First-principles data

| Formula | Space group | System | Theory | Remark | V/N [Å3/atom] | measured |
|---|---|---|---|---|---|---|
| tetragonal Ru2Ir9Co | P4/mmm, no. 123 | +2.4% biaxial strain in the (001) plane | PBEsol | - | 14.0 | - |
| tetragonal NbRu2Ni | P4/mmm, no. 123 | -3.6% biaxial strain in the (100) plane | SevenNet-0 (machine-learned potential) | - | 13.9 | - |
| tetragonal Ag4In3 | I4/mmm, no. 139 | at 20 GPa | PBEsol | - | 16.5 | - |
| BaRhF6 | R-3m | - | SevenNet-0 (machine-learned potential) | - | 15.2 | - |
| TaWCo3Al3 | Pmm2 | - | r²SCAN | doubtful | 13.6 | - |
| CaTiCl6 | R-3 | - | PBEsol | - | 24.6 | - |
| CsRbAgBi | Ama2 | - | SCAN | - | 41.8 | - |
| Be2F3I | Cm | - | PET-OMAD-S+D3(BJ) (machine-learned potential) | - | 18.3 | - |
| cubic Mg2GeSe4 | Fd-3m, no. 227 | -0.75% biaxial strain in the (001) plane | PBEsol | - | 22.7 | - |
| SrEuAu4Sn4 | P4mm | - | PBEsol | - | 24.2 | - |
| D019 Fe3Ga | P63/mmc | -2% uniaxial strain along [0001] | PBEsol | - | 11.4 | unstrained Fe3Ga (Pm-3m): volume = 12.67 Å³/atom (diffraction) |
| hexagonal close-packed Ar | - | at 4 GPa | PET-MAD-S 1.6+D3(BJ) (machine-learned potential) | - | 26.0 | - |